{"compound": "PdInSb", "space_group": "F-43m, cubic", "method": "DFT-r2SCAN", "volume [Å³/atom]": 22.6}
{"compound": "ZnInAsTe", "space_group": "Pmn21", "method": "r²SCAN+rVV10", "binding energy of a hydrogen-like donor [meV]": 5.2, "orbital radius of a hydrogen-like donor [Å]": 108.4, "static permittivity that screens a point charge": 12.7}
{"compound": "AcTh3Ru4", "space_group": "Pm", "method": "DFT-r2SCAN", "elongation of the equilibrium shape": 1.04, "flatness of the equilibrium shape": 1.42, "share of the equilibrium shape on its main form of face [%]": 37, "mean surface energy of the equilibrium shape [J/m²]": 1.04, "formation energy of a 5 nm particle [eV per atom]": -0.188, "sphericity of the equilibrium shape": 0.89}
{"compound": "K3TaTe4", "space_group": "Cmc21, orthorhombic", "method": "r²SCAN+rVV10", "net moment [μB/atom]": 0.00}
{"compound": "HfMo6S14Cl12", "space_group": "C2/m, monoclinic", "method": "r²SCAN+D4", "mean surface energy of the equilibrium shape [J/m²]": 0.24, "share of the equilibrium shape on its main form of face [%]": 32, "flatness of the equilibrium shape": 2.18, "elongation of the equilibrium shape": 1.01, "sphericity of the equilibrium shape": 0.82, "formation energy of a 5 nm particle [eV per atom]": -1.016}
{"compound": "KSc4O2N3", "space_group": "R-3m, rhombohedral", "method": "r²SCAN+rVV10", "density [g/cm³]": 4.00, "energy above competing phases [meV/atom]": 2, "cohesive energy [eV/atom]": 6.37}
{"compound": "Ag3AsS3 (silver thioarsenite)", "space_group": "R3c, rhombohedral", "method": "DFT-r2SCAN", "calculated band gap [eV]": 1.34, "expt.": "optical gap 2.01 eV (with the transitions taken as indirect, at an unstated temperature, from a Tauc plot)"}
{"compound": "FeSi6P4", "space_group": "P1", "method": "DFT-r2SCAN", "bulk modulus [GPa]": 105}